Simulation summary

alpha-NiS (space group P63/mmc) by r2SCAN meta-GGA => site magnetic moment (max.) 1.21 Bohr magnetons, μ_0M_s 0.00 T, magnetic energy difference ΔE = E_other − EFM (lowest-energy other order) -271 meV per magnetic atom [expt.: ordered moment = 1.7 μB (hexagonal, for Ni, neutron diffraction)]
copper niobium selenide CuNb3Se6 (space group P-62m, hexagonal) by r2SCAN+rVV10 (remark: the magnetic order is undecided) => site magnetic moment (max.) 0.11 Bohr magnetons, μ_0M_s 0.03 T, abs(P(EF)) 22 %, magnetic energy difference ΔE = E_other − EFM (lowest-energy other order) 0.0 meV per magnetic atom
lutetium chromium selenide LuCrSe3 (space group Pnma, orthorhombic) by r2SCAN+rVV10 => site magnetic moment (max.) 2.88 Bohr magnetons, μ_0M_s 0.33 T, magnetic energy difference ΔE = E_other − EFM (lowest-energy other order) 6 meV per magnetic atom
barium strontium manganese nitride BaSr2Mn6N6 (space group R-3, rhombohedral) by r2SCAN+rVV10 => site magnetic moment (max.) 3.42 Bohr magnetons, μ_0M_s 0.00 T, magnetic energy difference ΔE = E_other − EFM (lowest-energy other order) -598 meV per magnetic atom
LiMn2F6 (space group P1) by r2SCAN+U => site magnetic moment (max.) 4.12 Bohr magnetons, μ_0M_s 0.00 T, magnetic energy difference ΔE = E_other − EFM (lowest-energy other order) -10 meV per magnetic atom
YFeC (space group I4/mmm) by r2SCAN meta-GGA => site magnetic moment (max.) 2.31 Bohr magnetons, μ_0M_s 0.00 T, abs(P(EF)) 0.0 %
Sc6NpO12 (space group R-3) by DFT (PBEsol) (remark: the magnetic order is undecided) => site magnetic moment (max.) 0.94 Bohr magnetons, μ_0M_s 0.05 T, magnetic energy difference ΔE = E_other − EFM (lowest-energy other order) 0.0 meV per magnetic atom
K2 Mn1 O6 Se2 (space group R-3m, rhombohedral) by r2SCAN meta-GGA => site magnetic moment (max.) 4.27 Bohr magnetons, μ_0M_s 0.00 T, magnetic energy difference ΔE = E_other − EFM (lowest-energy other order) -8 meV per magnetic atom
lutetium chromium oxide Lu5Cr3O12 (space group Pmc21, orthorhombic) by r2SCAN+U => site magnetic moment (max.) 2.39 Bohr magnetons, μ_0M_s 0.00 T, magnetic energy difference ΔE = E_other − EFM (lowest-energy other order) -15 meV per magnetic atom
Sc-Ta-Fe compound ScTaFe4 (space group P-3m1, trigonal) by DFT (PBE) => site magnetic moment (max.) 1.85 Bohr magnetons, μ_0M_s 0.83 T, abs(P(EF)) 2 %, magnetic energy difference ΔE = E_other − EFM (lowest-energy other order) 17 meV per magnetic atom [expt.: ScTaFe4 (alloy, P63/mmc): ordered moment = 0.32 μB (for Fe, 1.5 K, neutron powder diffraction)]
SrGeIrO6 (space group P312) by HSE06 hybrid DFT => site magnetic moment (max.) 1.17 Bohr magnetons, μ_0M_s 0.00 T, magnetic energy difference ΔE = E_other − EFM (lowest-energy other order) -30 meV per magnetic atom
Sr2FeRuO6 (space group P4/mmm) by r2SCAN meta-GGA => site magnetic moment (max.) 3.51 Bohr magnetons, μ_0M_s 0.00 T, abs(P(EF)) 0.0 %, magnetic energy difference ΔE = E_other − EFM (lowest-energy other order) -8 meV per magnetic atom
cesium iron fluoride CsFe2F7 (space group P4/mmm, tetragonal) by DFT (PBE) => site magnetic moment (max.) 3.79 Bohr magnetons, μ_0M_s 0.00 T, magnetic energy difference ΔE = E_other − EFM (lowest-energy other order) -239 meV per magnetic atom
strontium nickel tin hydride SrNiSnH2 (space group P63/mmc, hexagonal) by r2SCAN meta-GGA => site magnetic moment (max.) 0.13 Bohr magnetons, μ_0M_s 0.07 T, abs(P(EF)) 39 %
Eu1 O8 P2 Si1 (space group R-3, rhombohedral) by r2SCAN meta-GGA (remark: the magnetic order is undecided) => site magnetic moment (max.) 6.87 Bohr magnetons, μ_0M_s 0.61 T, magnetic energy difference ΔE = E_other − EFM (lowest-energy other order) 0.0 meV per magnetic atom
KFeO2 (space group C2) by r2SCAN+U => site magnetic moment (max.) 3.67 Bohr magnetons, μ_0M_s 0.00 T, magnetic energy difference ΔE = E_other − EFM (lowest-energy other order) -273 meV per magnetic atom [expt.: KFeO2 (Pbca): ordered moment = 3.91 μB (for Fe)]
Ti-Nb-Co compound TiNbCo2 (space group Fm-3m, cubic) by r2SCAN meta-GGA => site magnetic moment (max.) 1.54 Bohr magnetons, μ_0M_s 0.61 T, abs(P(EF)) 75 %, magnetic energy difference ΔE = E_other − EFM (lowest-energy other order) 12.4 meV per magnetic atom
FeB (iron monoboride) (space group Cmcm, orthorhombic) by DFT (PBE) => site magnetic moment (max.) 1.28 Bohr magnetons, μ_0M_s 0.00 T, abs(P(EF)) 0.0 %, magnetic energy difference ΔE = E_other − EFM (lowest-energy other order) -1.4 meV per magnetic atom [expt.: FeB (Pnma): ordered moment = 1.1 μB (for Fe, 4 K, magnetisation); FeB (beta-FeB type, Pnma): saturation moment per atom = 0.55 μB (4 K, magnetometry)]
manganese chromium titanium nitride Mn2CrTi2N5 (space group R3m, rhombohedral) by r2SCAN+rVV10 => site magnetic moment (max.) 3.44 Bohr magnetons, μ_0M_s 0.00 T, magnetic energy difference ΔE = E_other − EFM (lowest-energy other order) -392 meV per magnetic atom
Zr2Fe3Ga (space group P63/mmc) by r2SCAN meta-GGA => site magnetic moment (max.) 2.45 Bohr magnetons, μ_0M_s 0.00 T, abs(P(EF)) 0.0 %, magnetic energy difference ΔE = E_other − EFM (lowest-energy other order) -22 meV per magnetic atom
Fe-Ni-Sn compound FeNiSn (space group F-43m, cubic) by r2SCAN meta-GGA => site magnetic moment (max.) 3.32 Bohr magnetons, μ_0M_s 0.91 T, abs(P(EF)) 24 %, magnetic energy difference ΔE = E_other − EFM (lowest-energy other order) 26 meV per magnetic atom
cobalt palladium oxide CoPd2O4 (space group Imma, orthorhombic) by r2SCAN+U => site magnetic moment (max.) 2.47 Bohr magnetons, μ_0M_s 0.00 T, abs(P(EF)) 0.0 %, magnetic energy difference ΔE = E_other − EFM (lowest-energy other order) -9 meV per magnetic atom
sodium cobalt fluoride Na5Co7F24 (space group P-1, triclinic) by r2SCAN+U => site magnetic moment (max.) 3.08 Bohr magnetons, μ_0M_s 0.53 T, magnetic energy difference ΔE = E_other − EFM (lowest-energy other order) -11.9 meV per magnetic atom
Ta6Fe7 μ phase by DFT (PBE) => site magnetic moment (max.) 1.46 Bohr magnetons, μ_0M_s 0.56 T, abs(P(EF)) 18 %, magnetic energy difference ΔE = E_other − EFM (lowest-energy other order) 8 meV per magnetic atom